r2SCAN+SOC gives Hg2BeSSe2 in P3m1 a volume of 24 Å³ per atom.

PET-OMat-S (machine-learned potential) gives SrPtSn2Si in I4mm a volume of 24 Å³ per atom.

DFT (r2SCAN) predicts that ScAgCuSi in F-43m has a volume of 16 Å³ per atom.

hybrid DFT (HSE06) predicts that ordered In0.8Ga0.2P0.4Sb0.6 in R3m (biaxially strained by +0.8% in the (0001) plane) has a volume of 30 Å³ per atom.

r2SCAN+D3(BJ)-ATM gives Cs2Li2OIBr in I4mm a volume of 28 Å³ per atom.

SevenNet-l3i5 (machine-learned potential) gives Hf2Zr3MoN6 in P-62m a volume of 12 Å³ per atom.

DFT (r2SCAN) gives Cs2Sr2PBi in P4mm a volume of 45 Å³ per atom.

SG4 gives Cs2Na2OAt2 in I4/mmm a volume of 37 Å³ per atom.

BLYP+D3(BJ) predicts that ZnSiN2 in R3m (biaxially strained by -1% in the (10-10) plane) has a volume of 11 Å³ per atom.

rVV10 gives Pt2CuAl6 in P-3m1 a volume of 17 Å³ per atom.

SevenNet-l3i5 (machine-learned potential) predicts that Rb2PtSe2 in Immm has a volume of 31 Å³ per atom.

MACE-MPA-0 (machine-learned potential) predicts that VMoF6 in R-3 has a volume of 14 Å³ per atom.

In experiments on Rb2O (Fm-3m), the volume is 25.52 Å³/atom (diffraction). DFT (LDA) gives Rb2O in P42/mnm a volume of 28 Å³ per atom.

PET-OMAD-S (machine-learned potential) gives ZnInAlSeS3 in P1 a volume of 23 Å³ per atom.

In the lab, NiB (Cmcm) shows a volume of 8.02 Å³/atom (diffraction). r2SCAN+rVV10+SOC predicts that CrB-type NiB has a volume of 8 Å³ per atom.

hybrid DFT (HSE06) gives LaYSc2Au4Al4 in C2/m a volume of 21 Å³ per atom.

AM05 predicts that Al2BP3 in P3m1 (at 4.5 GPa) has a volume of 17 Å³ per atom.

rev-vdW-DF2 gives Au4SnSb in P4/mmm a volume of 20 Å³ per atom.

DFT-PBEsol predicts that MgCdGe2BiAs3 in P1 has a volume of 27 Å³ per atom.

SevenNet-l3i5 (machine-learned potential) gives FeIr4 in R-3m a volume of 14 Å³ per atom.

DFT-PBEsol predicts that ordered Ba0.5Sr0.5Sn0.5Ge0.5 in Amm2 has a volume of 33 Å³ per atom.

hybrid DFT (HSE06) predicts that ScTa5 in P-62m has a volume of 19 Å³ per atom.

DFT (r2SCAN) gives Ti2PbO2 in I4/mmm a volume of 15 Å³ per atom.

rev-vdW-DF2 predicts that GeSb2STe3 in R3m has a volume of 30 Å³ per atom.

DFT (r2SCAN) gives Ga4BAs5 in R3m ([11-20] axis strained uniaxially by +1%) a volume of 21 Å³ per atom.

PET-MAD-S 1.6 (machine-learned potential) gives Sc2Pd2CuAu in Amm2 a volume of 17 Å³ per atom.

Experimentally, LaCo2Si2 (I4/mmm) has a volume of 16.27 Å³/atom (diffraction). SevenNet-0 (machine-learned potential) gives ThCr2Si2-type LaCo2Si2 a volume of 16 Å³ per atom.

rVV10 gives SnPtS2TeSe in C2/m a volume of 25 Å³ per atom.

DFT (r2SCAN) gives ordered Sn0.125Si0.875 in R3 a volume of 20 Å³ per atom.

DFT-PBEsol predicts that TaNbC2 in R3m has a volume of 11 Å³ per atom.

DFT (r2SCAN) gives Ag2Cu in I4/mcm a volume of 16 Å³ per atom.

DFT (r2SCAN) gives NiAg3 in Pmmm a volume of 16 Å³ per atom.